Computed values

crystal	symmetry	theory	result	experiment
C16H14	P21	r²SCAN+rVV10	volume 9.0 Å³/atom	volume 9.51 Å³/atom (150 K, diffraction)
Ni2ZrAl	Fm-3m	r²SCAN	interband ε2 (3 eV) 15; interband ε2 (5 eV) 13	-
Fr2Pu3O8(TeO3)2	P-1	r²SCAN+U	other spins edge below the valence band top 0.29 eV; other spins edge above the conduction band bottom 0.38 eV	-
KMgInI4	P21/m	r²SCAN+rVV10	field gradient Vzz (K) -0.63 ×10²¹ V/m²; field gradient's asymmetry (K) 0.55; quadrupole coupling size (K) 0.913 MHz; highest NQR line (K) 0.479 MHz; field gradient Vzz (Mg) 0.29 ×10²¹ V/m²; field gradient's asymmetry (Mg) 0.51	-